First-principles data

trigonal Te (P3_221) was studied in PBEsol, where its elastic stiffness constant C44 equals 48.78 GPa, its Poisson's ratio νH in the Hill approximation equals 0.234, its polycrystalline longitudinal sound velocity equals 3.289 km/s, its isotropic aggregate VS equals 1.938 km/s and its Debye temperature from elastic constants equals 201.7 K. In the lab, Te (P3221) shows a C44 of 30.94 GPa (single crystal), a Poisson's ratio of 0.33 (hexagonal), a longitudinal speed of sound of 2610 m/s, or 2.61 km/s (hexagonal, 293 K), a transverse speed of sound of 1.41 km/s (polycrystal, 98% dense, ultrasonic pulse-echo) and a Debye temperature of 152 K (calorimetric, handbook value). Within vdW-DF-cx, fcc Cu is found to have an elastic stiffness constant C44 of 104.5 GPa, a Poisson's ratio νH in the Hill approximation of 0.330, a polycrystalline longitudinal sound velocity of 5.333 km/s, an isotropic aggregate VS of 2.684 km/s and a Debye temperature from elastic constants of 397.1 K. When it is measured, the C44 is 75 GPa (cubic, single crystal, 298 K), the Poisson's ratio is 0.355 (polycrystal, 99.9% pure), the longitudinal speed of sound is 4.76 km/s (293 K, ultrasonic), the transverse speed of sound is 2.27 km/s (approximate) and the Debye temperature is 315 K (fcc, 298 K). tetragonal strontium aluminum zirconium oxide SrAl2ZrO6 (P4/mmm) was studied in SevenNet-l3i5 (machine-learned potential), where its elastic stiffness constant C44 equals 122.6 GPa, its Poisson's ratio νH in the Hill approximation equals 0.251, its polycrystalline longitudinal sound velocity equals 7.996 km/s, its isotropic aggregate VS equals 4.612 km/s and its Debye temperature from elastic constants equals 700.3 K. trigonal CdSnNSb (P3m1) was studied in PET-OMat-S (machine-learned potential), where its elastic stiffness constant C44 equals 7.04 GPa. NiCrO3 (R3) was studied in PET-OMat-S (machine-learned potential) (remark: doubtful), where its elastic stiffness constant C44 equals 74.90 GPa, its Poisson's ratio νH in the Hill approximation equals 0.325, its polycrystalline longitudinal sound velocity equals 7.213 km/s, its isotropic aggregate VS equals 3.675 km/s and its Debye temperature from elastic constants equals 570.2 K. hexagonal WSiC2 (P6_3mc) was studied in SevenNet-0 (machine-learned potential), where its elastic stiffness constant C44 equals 35.19 GPa, its Poisson's ratio νH in the Hill approximation equals 0.391, its polycrystalline longitudinal sound velocity equals 5.984 km/s, its isotropic aggregate VS equals 2.528 km/s and its Debye temperature from elastic constants equals 376.1 K. Co6HfSiGe5 (P6mm) was studied in PET-OMat-S (machine-learned potential), where its elastic stiffness constant C44 equals 77.33 GPa, its Poisson's ratio νH in the Hill approximation equals 0.267, its polycrystalline longitudinal sound velocity equals 5.816 km/s, its isotropic aggregate VS equals 3.279 km/s and its Debye temperature from elastic constants equals 461.8 K. Within PET-OMAD-S (machine-learned potential), trigonal TaSiC2 (P3m1) is found to have an elastic stiffness constant C44 of 53.78 GPa, a Poisson's ratio νH in the Hill approximation of 0.314, a polycrystalline longitudinal sound velocity of 6.362 km/s, an isotropic aggregate VS of 3.310 km/s and a Debye temperature from elastic constants of 479.1 K. ScCrInC (P-6m2) was studied in PET-OMat-S (machine-learned potential), where its elastic stiffness constant C44 equals 53.83 GPa. Within MACE-MPA-0 (machine-learned potential), rhombohedral intermetallic Co3Ag3Sn2 (R3m) is found to have an elastic stiffness constant C44 of 20.44 GPa, a Poisson's ratio νH in the Hill approximation of 0.401, a polycrystalline longitudinal sound velocity of 3.461 km/s, an isotropic aggregate VS of 1.409 km/s and a Debye temperature from elastic constants of 182.8 K. Within LDA, Pd (Fm-3m) is found to have an elastic stiffness constant C44 of 83.23 GPa. Experimentally, it has a C44 of 71.2 GPa (fcc, 0 K). Within PBE+rVV10L, simple cubic As is found to have an elastic stiffness constant C44 of 23.35 GPa, a Poisson's ratio νH in the Hill approximation of 0.298, a polycrystalline longitudinal sound velocity of 4.688 km/s, an isotropic aggregate VS of 2.515 km/s and a Debye temperature from elastic constants of 307.3 K. In the lab, As (rhombohedral, R-3m) shows a Debye temperature of 285 K (mean value). rhombohedral zirconium cobalt bismuth antimonide Zr2Co2BiSb (R3m) was studied in PET-OMat-S (machine-learned potential), where its elastic stiffness constant C44 equals 86.95 GPa. rock-salt YS was studied in RPBE, where its elastic stiffness constant C44 equals 21.94 GPa, its Poisson's ratio νH in the Hill approximation equals 0.297, its polycrystalline longitudinal sound velocity equals 5.532 km/s, its isotropic aggregate VS equals 2.971 km/s and its Debye temperature from elastic constants equals 354.5 K. As measured, it has a C44 of 30 GPa, a Poisson's ratio of 0.284 (NaCl type, polycrystal), a longitudinal speed of sound of 5.794 km/s (single crystal, isotropic average of ultrasonic single-crystal elastic constants), a transverse speed of sound of 3.181 km/s (single crystal, isotropic average of ultrasonic single-crystal elastic constants) and a Debye temperature of 358 K (single crystal, calorimetric, low-temperature specific heat). Within MACE-MPA-0 (machine-learned potential), Cd6As3Sb (R-3m) is found to have an elastic stiffness constant C44 of 6.91 GPa. Within PET-OMAD-S+D3(BJ) (machine-learned potential), tetragonal magnesium cadmium zinc sulfide MgCd2ZnS4 (I-4) is found to have an elastic stiffness constant C44 of 27.84 GPa, a Poisson's ratio νH in the Hill approximation of 0.370, a polycrystalline longitudinal sound velocity of 4.717 km/s, an isotropic aggregate VS of 2.145 km/s and a Debye temperature from elastic constants of 256.9 K.